DFT results

DFT-r2SCAN run on Ir1 P1 Se1 (space group No. 14), spin-unpolarized finished: formation energy from the elements = -0.6 eV/atom
r²SCAN+rVV10 run on Sn1 Te5 Tl2 (space group No. 140) finished: volume = 33 Å³/atom
r²SCAN+rVV10 run on Au2 Cs1 Na1 S2 (space group No. 8) finished: calculated density = 5.79 g cm⁻³, E_coh per atom = 3.38 eV/atom
DFT-HSE06 run on Ba1 F4 Pd1 (space group No. 140) finished: volume = 18 Å³/atom
DFT-PBEsol run on Co1 H3 La1 (space group No. 63) finished: formation energy from the elements = -0.4 eV/atom
DFT-r2SCAN run on Pa1 Pt1 Si1 (space group No. 109) finished: volume = 20 Å³/atom
DFT-r2SCAN run on Ge2 Si1 V5 (space group No. 140) finished: calculated density = 6.62 g cm⁻³, formation energy ΔE_cp relative to the most competing phases = -20 meV per atom, E_coh per atom = 4.98 eV/atom, density of states at the Fermi energy = 0.46 per eV per atom
DFT-r2SCAN run on Th2H2Se (space group P-3m1) finished: calculated density = 9.62 g cm⁻³, E_coh per atom = 4.80 eV/atom, density of states at the Fermi energy = 0.475 per eV per atom
DFT-r2SCAN run on Co2 H3 O8 V3 (space group No. 146) finished: net spin moment = 0.0 μB per atom
DFT-r2SCAN run on W4Be2C5 (space group R-3m) finished: bulk modulus K = 354 GPa
a learned potential, on a structure that the potential relaxed and DFT didn't run on B1 Li3 O3 (space group No. 2) finished: V_MLIP (MLIP-relaxed geometry, not DFT-relaxed) = 8.94 Å³/atom, ΔE_f with both energy and relaxation from an ML potential instead of DFT = -2.475 eV/atom, MLP-predicted formation energy with respect to competing phases for a structure relaxed by the MLP only, without DFT = 64 meV per atom [measured: B1 Li3 O3 (P21/c): volume = 8.74 Å³/atom (diffraction)]
DFT-r2SCAN run on Cd1 Na2 S2 (space group No. 72) finished: net spin moment = 0.0 μB per atom